Cr (space group Im-3m) / DFT (PBE) (remark: doubtful) / lattice parameter a 2.850 Å / density 7.461 g/cm^3 / average nearest-neighbor distance ⟨d<sub>NN</sub>⟩ 2.468 Å [observed: a = 2.885 Å (bcc, 293 K), density = 7.1 g/cm³ (bcc, 293 K)]
orthorhombic AuTe2I (space group Pmma), (001) in-plane biaxial strain of -1.2% / DFT (PBEsol) / E(ε) − E(0) 1.693 meV/atom / half-trace of the in-plane stress tensor (compression negative) -0.756 GPa
Ga5AlN6 (space group P31m), +3% biaxial strain in the (0001) plane / DFT (PBEsol) / volume 12 A^3/atom
SrCu<sub>2</sub>O<sub>2</sub> (space group I4<sub>1</sub>/amd), ε<sub>biax</sub> = +1.6% in the (001) plane, all other strains zero / DFT (PBE) / minimum optical phonon frequency ω<sub>min</sub> at the Γ point (imaginary modes negative) 52.77 cm^-1 / average electronic part of the relative permittivity 5.783 / long-wavelength index of refraction (isotropic average) 2.405
Ni<sub>2</sub>H (space group R-3m), +1% axial strain in the [0001] direction / LAK (remark: doubtful) / E(ε) − E(0) 0.578 meV/atom / tension-positive uniaxial stress 2.289 GPa
WZrS2Te2 (space group P-6m2), +1.5% biaxial strain in the (0001) plane, other dimensions held / DFT (r2SCAN) / density of states within about 0.2 eV of the Fermi energy 0.469 states/eV per atom
Li<sub>2</sub>NbSbO<sub>6</sub> (space group R3), ordered R3 structure with 100% unlike-atom pairs / DFT (r2SCAN) (remark: doubtful: it includes the strain energy of another functional's geometry) / configurational energy relative to the ordered R3 structure containing 46% unlike pairs -66.54 meV/atom
Zn<sub>2</sub>Al<sub>2</sub>O<sub>5</sub> (space group P6<sub>3</sub>/mmc) / DFT (PBE) / volume 11 A^3/atom
Li<sub>2</sub>H<sub>2</sub>SeO<sub>5</sub> (space group P2<sub>1</sub>), -0.8% axial strain in the [001] direction / DFT (PBEsol) (remark: doubtful) / reciprocal of the direction-averaged inverse hole effective mass 6.225 m_0
Nb7Co6 (space group R-3m), +1.5% biaxial strain in the (0001) plane, other dimensions held / DFT-LDA / density of states within about 0.4 eV of the Fermi energy 1.163 states/eV per atom
BaGeF<sub>6</sub> (space group R-3m), +2.4% (0001) biaxial strain / DFT (PBE) / lattice parameter a 7.677 Å / lattice parameter c 7.134 Å / density 4.432 g/cm^3 / average nearest-neighbor distance ⟨d<sub>NN</sub>⟩ 1.968 Å / shortest F–neighbor distance in the first coordination shell 1.839 Å / distance from F to its farthest first-shell neighbor 1.839 Å [observed: unstrained BaGeF6 (BaSiF6 type, R-3m): a = 7.3, c = 7.11 Å; unstrained BaGeF6 (R-3m): density = 4.56 g/cm³]
Ag<sub>4</sub>TiS<sub>4</sub> (space group I-42m) / MACE-MPA-0 (machine-learned potential) (remark: without LO-TO splitting) / highest optical phonon frequency at Γ 345 cm^-1
Ag<sub>3</sub>Pd<sub>3</sub>Sn<sub>2</sub> (space group Pm) / DFT (PBEsol) / density 10.89 g/cm^3 / average nearest-neighbor distance ⟨d<sub>NN</sub>⟩ 2.783 Å / lattice parameter a 5.012 Å / length of lattice vector b 4.661 Å / lattice parameter c 5.746 Å / conventional unit cell angle β 91.11 deg
rutile HfO<sub>2</sub> / DFT (PBE) / energy relative to the Pca21 phase -4.39 meV/atom
ordered InAs<sub>0.75</sub>Sb<sub>0.25</sub> (space group Cm), +2% (001) biaxial strain / DFT-LDA / E(ε) − E(0) 6.212 meV/atom / half-trace of the in-plane stress tensor (compression negative) 1.673 GPa
TiSi<sub>3</sub>C<sub>4</sub> (space group P3m1) / GFN1-xTB (tight binding) / elastic constant C<sub>13</sub> 100.1 GPa / elastic constant C<sub>33</sub> 326.8 GPa / elastic constant C<sub>44</sub> 60.39 GPa / Poisson's ratio (Voigt–Reuss–Hill average) 0.296 / longitudinal sound speed in the polycrystalline material 9.646 km/s / speed of sound (shear waves, polycrystal) 5.190 km/s
CaMgPBr (space group R3m) / GLLB-SC / reciprocal of the direction-averaged inverse hole effective mass 0.632 m_0
NaMn<sub>3</sub>Ru<sub>4</sub>O<sub>12</sub> (space group Im-3) / DFT (r2SCAN) / net magnetic moment μ 0.9 μB/atom
W3ReS8 (space group P-6m2), at 1.5 GPa / DFT (PBEsol) / density of states within about 0.4 eV of the Fermi energy 0.263 states/eV per atom
CuGeO<sub>2</sub> (space group P4/nmm) / rVV10 / density 5.027 g/cm^3 / average nearest-neighbor distance ⟨d<sub>NN</sub>⟩ 1.987 Å / lattice parameter a 3.778 Å / lattice parameter c 7.785 Å / average nearest-neighbor distance at the 4-coordinate Cu site 1.933 Å
anhydrite (CaSO<sub>4</sub>) (space group Cmcm), +0.8% axial strain in the [100] direction / DFT (r2SCAN) (remark: doubtful) / reciprocal of the direction-averaged inverse hole effective mass 3.801 m_0
β-SrSi<sub>2</sub> / vdW-DF-cx / calculated band gap 0.0 eV [observed: SrSi2 (P4132): band gap = 0.04 eV (infrared optical conductivity)]
wurtzite SnC (space group P6<sub>3</sub>mc) / HSE06@PBE / calculated band gap 1.7 eV
Ga4AlAs2Sb3 (space group R3m) / PET-OMat-S (machine-learned potential) / ΔH<sub>f</sub> -0.2 eV atom⁻¹
cubic perovskite CsMgF<sub>3</sub>, +1.6% (001) biaxial strain / HSE06@PBE / calculated lowest direct bandgap 8.971 eV
rock-salt PbTe (space group Fm-3m) / DFT (PBE) / Poisson's ratio (Voigt–Reuss–Hill average) 0.236 / longitudinal sound speed in the polycrystalline material 2.988 km/s / speed of sound (shear waves, polycrystal) 1.756 km/s / Debye temperature from elastic wave velocities 176.7 K [observed: Poisson's ratio = 0.28 (rock salt, ultrasonic sound velocity), longitudinal speed of sound = 2900 m/s (NaCl type), transverse speed of sound = 1600 m/s, or 1.6 km/s (NaCl type), Debye temperature = 176.7 K (rock salt, 0 K, from elastic constants, ultrasonic wave velocity)]
Zr3TiO8 (space group Amm2) / DFT (PBEsol) / ΔH<sub>f</sub> -3.4 eV atom⁻¹
SnCdTeSe (space group C2) / DFT (PBE) (remark: without LO-TO splitting) / highest optical phonon frequency at Γ 126 cm^-1
SnGeSi6 (space group P-42m), at 3 GPa / DFT (PBEsol) / volume 21 A^3/atom
GaAl<sub>2</sub>P<sub>3</sub> (space group Cmcm) / DFT (PBE) / density of states within about 0.4 eV of the Fermi energy 0.218 states/eV per atom
quartz (SiO<sub>2</sub>) (space group P3<sub>2</sub>21), -2.4% (0001) biaxial strain / Tersoff (force field) / volume 13 A^3/atom [observed: unstrained SiO2 (P3221): volume = 12.55 Å³/atom (diffraction)]
CuBr<sub>2</sub> (space group P4/mmm) / PBE+D3(BJ) / volume 30 A^3/atom [observed: CuBr2 (C2/m): volume = 25.58 Å³/atom (293 K, diffraction)]